{"formula": "MnRuNiGa", "sg": "F-43m", "xc": "HSE06", "calculated band gap [eV]": 0.00}
{"formula": "HfPd2Au6", "case": "(100) film, about 12 Å thick (on the ordered crystal's own axes)", "xc": "HSEsol", "calculated band gap [eV]": 0.00}
{"formula": "Y2ZnGa3", "sg": "P3m1", "xc": "BEEF-vdW", "calculated band gap [eV]": 0.00}
{"formula": "NpAsS", "sg": "P4/nmm", "xc": "HSE06", "calculated band gap [eV]": 0.00}
{"formula": "Ti2Ni2CuAl5(100) surface", "sg": "P4/mbm", "case": "t_film = 4.3 Å", "xc": "HSE06", "calculated band gap [eV]": 0.00}
{"formula": "YPd3Au4(100) surface", "sg": "Immm", "case": "t_film = 5.9 Å", "xc": "HSE06", "calculated band gap [eV]": 0.00}
{"formula": "Ti2TaMo3(11-20) surface", "sg": "P3m1", "case": "t_film = 9.1 Å", "xc": "HSE06", "calculated band gap [eV]": 0.00}
{"formula": "zirconium diselenide (ZrSe2)", "sg": "P-6m2", "case": "2D sheet, 1-layer", "xc": "HSE03", "calculated band gap [eV]": 1.34, "observed": "ZrSe2 (P-3m1): band gap 1.1 eV (film, doped, 1 layer, 300 K, ARPES)"}
{"formula": "NaSO4(001) surface", "sg": "P-1", "case": "t_film = 17.3 Å", "xc": "HISS", "calculated band gap [eV]": 7.97}
{"formula": "In2Al3P2As3", "sg": "C2", "case": "(100) surface, 4.5 Å film", "xc": "HISS", "calculated band gap [eV]": 0.67}
{"formula": "Pb4CdS3Se2", "sg": "R3m", "xc": "HISS", "calculated band gap [eV]": 1.15}
{"formula": "Sr2ZnPBi", "sg": "P21/m", "case": "(010) surface, 8.9 Å film", "xc": "HISS+SOC", "calculated band gap [eV]": 1.25}